DFT results

crystal; space group; case; functional; calculated band gap [eV]; experiment
LiRb4I5; #166; -; HISS+SOC; 4.68; -
HfNa2Br6; #12; -; HSE06 hybrid DFT; 4.20; -
zinc-blende MgSe; #216; -2.4% biaxial strain in the (111) plane; DD-RSH-CAM; 4.30; unstrained MgSe (zinc blende, F-43m): band gap = 4.05 eV (300 K)
InGa4As2Sb3; R3m; -; rev-vdW-DF2; 0.00; -
SrH2PbO2BrCl; #8; -; GW (G₀W₀@PBEsol); 4.87; -
CdPbCaO2Cl2; #8; -; r2SCAN meta-GGA; 3.39; -
AlB2P3; #156; -1.5% uniaxial strain along [0001]; HSE06 hybrid DFT; 0.98; -
Ru2MoW; #139; -; LAK; 0.00; -
V4Ni; C2/m; +1.5% biaxial strain in the (001) plane; HSE06 hybrid DFT; 0.00; -
AlNi2Mg; #123; +2.25% uniaxial strain along [110], other dimensions held; HSE12s; 0.00; -
Al3As2Sb; I-4m2; at 6 GPa; mTASK; 2.08; -
Na2KP; #59; +0.75% biaxial strain in the (001) plane; RS-DDH; 1.08; -
BaRh; P63/mmc; -; HSE03; 0.00; -
Sn4InCo; #123; on the lattice of CoAuSn4; HSE06 hybrid DFT; 0.00; -
ScGaN2; P4mm; -; HSE06 hybrid DFT; 1.51; -
AuPd2Hf; #139; -; HISS; 0.00; -
alpha-MoTe2; -; -; HSE06 hybrid DFT; 1.17; band gap = 1.0 eV (2H)
Cu2Sc2Ba3O5S2; #139; -2.25% uniaxial strain along [001], other dimensions held; evGW@r2SCAN; 3.17; unstrained Cu2Sc2Ba3O5S2 (I4/mmm): band gap = 3.27 eV (powder, diffuse reflectance)
NiYP2; #119; -; TM; 0.00; -
BiCoMgK3O6; #5; -; HSE06 hybrid DFT; 2.41; -
Ca2O2Cl3; #12; -3% uniaxial strain along [100], other dimensions held; HSE06 hybrid DFT; 0.00; -
MgGeN2; R-3m; -; WC; 2.41; MgGeN2 (Pna21): band gap = 4.28 eV (film, optical transmittance)
TaSb4; #15; -; HSE06 hybrid DFT; 0.00; -
zabuyelite (Li2CO3); -; -; LMBJ; 8.06; optical gap = 7.5 eV (roughly, between 7.1 and 7.6 eV by the onset's assumed shape, at 295 K, by reflection electron energy loss spectroscopy)